According to PET-OMat-S+D3(BJ) (machine-learned potential), BaLaBiCl8 [C2] (uniaxial strain ε = +2% along [010]) has an atomic volume of 26.3 Å^3/atom.

According to DFT-PBEsol, Li2TaNbO6 [R3] (at 4.5 GPa) has an atomic volume of 10.2 Å^3/atom.

According to MACE-MPA-0 (machine-learned potential), CdAuAlS4 [R3m] (remark: doubtful: it relaxed to a cell whose proportions differ from the given one's by over 8%) has an atomic volume of 21.8 Å^3/atom.

At the DFT-r2SCAN level, MgSiAs2 [P3m1] shows an atomic volume of 24.0 Å^3/atom.

According to MACE-MPA-0 (machine-learned potential), CsW2N6 [Fd-3m] (P = 7.5 GPa) has an atomic volume of 15.0 Å^3/atom.

In experiments on TiPd (Pm-3m), the volume is 16.08 Å³/atom (diffraction). At the PET-MAD-S 1.6 (machine-learned potential) level, B19 TiPd [Pmma] shows an atomic volume of 15.4 Å^3/atom.

At the DFT-r2SCAN level, Ca3GeS [Pm-3m] shows an atomic volume of 28.6 Å^3/atom.

According to PET-MAD-S 1.6 (machine-learned potential), Rb2SnBr3I3 [Fmm2] has an atomic volume of 39.1 Å^3/atom.